Simulation summary

Task: estimate the PBE result for PtTiSi2 in Pmn21, no. 31.
Answer: V/N 14.6 Å^3/atom

Q: What does optB86b-vdW give for baddeleyite-type hafnium dioxide?
A: The computed widest DOS gap near the Fermi level E_F is 4.029 eV and the computed energy separation between the highest filled and lowest empty states is 4.029 eV.
Experiment gives it a band gap of 5.7 eV (monoclinic).

Task: estimate the PW91 result for the point defect Hf_Ti in NbTiSi4 in F222, no. 22 (1/6 substitution) (remark: doubtful: it includes the strain energy of another functional's geometry).
Answer: energy of substitution 0.24 eV

Task: estimate the PBEsol result for the (010) surface of MnP-type ZrTe in Pnma (5.6 Å film).
Answer: nearest-neighbor distance averaged over all atoms 2.806 Å, film thickness measured between the outermost atomic centers 4.246 Å and minimum atomic pair distance r_min 2.772 Å

Q: What does r2SCAN give for the ordered Sn0.5Si0.5O2 (010) surface in Cmmm, no. 65 (slab thickness = 9.7 Å)?
A: The computed VBM–CBM gap is 1.97 eV.

Task: estimate the LDA result for the neutral point defect Zn_Sn in ZnSnSe2 in R3m, no. 160 (28-atom simulation cell, with respect to the elemental phases) (remark: doubtful: it includes the strain energy of another functional's geometry).
Answer: E_form 0.02 eV

Task: estimate the LDA result for an isolated sheet of PtS2 (platinum(IV) sulfide) in P-3m1, no. 164 (3 layers thick).
Answer: electron affinity (EA) 5.11 eV

Task: estimate the PET-OMat-S (machine-learned potential) result for a neutral Hg vacancy in cubic CsHgCl3 in Pm-3m (40-atom cell, from the pure elements).
Answer: E_form 1.31 eV

Q: What does r2SCAN give for δ-Ni3Nb?
A: The electronic DOS in a window of about ±0.4 eV centered on the Fermi energy is 0.620 states/eV per atom.

Task: estimate the PBE+D3 result for rock-salt ZnO in Fm-3m (remark: doubtful: it includes the strain energy of another functional's geometry).
Answer: heat of formation -1.33 eV per atom
In experiments on ZnO (P63mc), the formation enthalpy is -348 kJ/mol (298 K).

Q: What does LDA give for GaScYN3 in P3m1, no. 156?
A: The lattice parameter a is 3.207 Å and the cell parameter along the c axis is 7.627 Å.

Q: What does LDA give for the (010) surface of BaSnS2 in P21/c (11.9 Å film)?
A: The computed VBM–CBM gap is 1.68 eV.
As measured, bulk BaSnS2 (monoclinic, P21/c) has a band gap of 2.4 eV.

Q: What does HSE06 give for the wurtzite cadmium telluride (11-20) surface (slab thickness = 6.9 Å)?
A: The computed VBM–CBM gap is 2.66 eV.
As measured, CdTe (wurtzite, P63mc) has a band gap of 1.53 eV (nanostructure, micro-photoluminescence).

Q: What does PBEsol give for Ni4Pt3Fe2Mn3 in Pm, no. 6 (remark: not the ground state)?
A: The V/N is 12.1 Å^3/atom.

Task: estimate the r2SCAN result for the neutral point defect S_Se in Pb4SSeTe2 in Pmm2, no. 25 (32-atom simulation cell, with respect to the elemental phases).
Answer: E_form 0.10 eV

Q: What does PBE give for Ga2ScInO6 in R3?
A: The computed VBM–CBM gap is 2.45 eV.

Q: What does PBE+D3(BJ) give for MgSiSb2 in Pna21?
A: The heat of formation is 0.04 eV per atom.

Q: What does LAK give for Al2GaIn2P5 in R3m, no. 160?
A: The computed VBM–CBM gap is 2.00 eV.

Task: estimate the PBE+D3(BJ) result for Sb2Se3 (antimony(III) selenide) in Pnma, no. 62.
Answer: harmonic average of the effective mass of holes over crystal directions 0.421 m_e

Q: What does r2SCAN give for the point defect Sn_Bi (next to 3 Sb) in Bi5Sb3 in R3m, no. 160 (10% Sn-doped)?
A: The lattice parameter a is 8.898 Å, the cell parameter along the c axis is 11.99 Å, the mean distance between the dopant and its 3 nearest neighbours is 2.954 Å and the relative variation of the volume per atom is -2.019 %.

Task: estimate the PBEsol+D3 result for an isolated sheet of ordered GaTe0.5S0.5 in R3m, no. 160 (layer count 1) (remark: doubtful).
Answer: electron affinity (EA) 4.47 eV

Q: What does RPBE give for the ordered ZnS0.5Se0.5 (11-20) surface in P3m1, no. 156 (slab thickness = 5.9 Å)?
A: The electron affinity (EA) is 3.44 eV.

Task: estimate the r2SCAN result for the (110) surface of AgPdAl2 in Fm-3m (6.6 Å film).
Answer: work function Φ 4.75 eV

Task: estimate the PBE+D3(BJ) result for In3GaTe4 in Pm (remark: doubtful: the gap is so narrow that the bands may be crossed or inverted).
Answer: computed VBM–CBM gap 0.13 eV